Simulation summary

Within HSE06 hybrid DFT, GaAl₂P₂As (space group No. 119) is found to have a theoretical band gap of 2.22 eV.
Hg₃ZnSe₄ (space group No. 121) was studied in sX-LDA, where its theoretical band gap equals 0.37 eV.
In₃AlN₃As (space group No. 8) (lattice parameters set to In₃AlN₃P values) was studied in HSE06 hybrid DFT, where its theoretical band gap equals 0.67 eV.
Ag₂Al₂Se₃Te (space group No. 5) was studied in HSE06 hybrid DFT, where its theoretical band gap equals 2.17 eV.
PtSeSO₈ (space group No. 8) ((010) plane strained biaxially by +1.6%) was studied in rev-vdW-DF2, where its theoretical band gap equals 1.66 eV.
Rb₂SiH₆ (space group No. 225) (lattice parameters set to Cs₂SiH₆ values) was studied in LDA (VWN), where its theoretical band gap equals 1.44 eV.
Within HSE06 hybrid DFT, TaSb2 (space group Immm) is found to have a theoretical band gap of 0.00 eV. In experiments on TaSb2 (C2/m), the band gap is 0 eV (a metal, no gap).
Within QSGW, w-BN (space group P63mc) (-4.5% uniaxial strain along [11-20]) is found to have a theoretical band gap of 6.79 eV. In the lab, unstrained BN (h-BN, P63/mmc) shows a band gap of 5.97 eV (approximate).